Crystal, Space group, Case, Functional, Remark, Result, measured
chalcopyrite CuGaSe₂, -, -, r2SCAN, -, mean atomic volume 21.8 Å³ per atom, "volume 21.76 Å³/atom (293 K, diffraction)"
Zr₆FeAl₂, "P-62m, hexagonal", "neutral Al on the Zr site (14-fold site), 27-atom cell, chemical potentials of the pure elements", HSE06, doubtful: it includes the strain energy of another functional's geometry, E_f -0.49 eV, -
Sn₆SiO₈, "F-43m, cubic", -, AM05+U, -, calculated largest energy gap near the Fermi level 1.537 eV; calculated electronic gap between occupied and empty levels 1.537 eV, -
Ir₅ZnAl₄(110) surface, "P4/mmm, tetragonal", thickness t = 8.4 Å, PBEsol, -, density of states within about 0.2 eV of the Fermi energy 0.520 states/eV per atom, -
K₂Pd₃Te₄(001) surface, "Fmmm, orthorhombic", thickness t = 6.7 Å, r2SCAN+SOC, -, CBM depth below vacuum 2.76 eV, -
Y3NiAl3Ge2, P31m, "neutral Ge-on-Al antisite, 27-atom cell, from the pure elements", r2SCAN, -, E_f 0.37 eV, -
Mg₅Pd₄Ni, "P4/mmm, tetragonal", "Fe-on-Pd substitution (next to 8 Mg, 1 Ni and 5 Pd), 1/16 substitution", r2SCAN, -, substitution energy E_sub 2.51 eV, -
HfRhNi2, P4/mmm, "Ag substituting for Rh, 1 in 8", r2SCAN, -, lattice constant a 3.777 Å; unit cell dimension c 3.806 Å; average distance from the dopant site to its 12 nearest neighbors 2.708 Å; volumetric strain based on volume per atom 0.551 %, -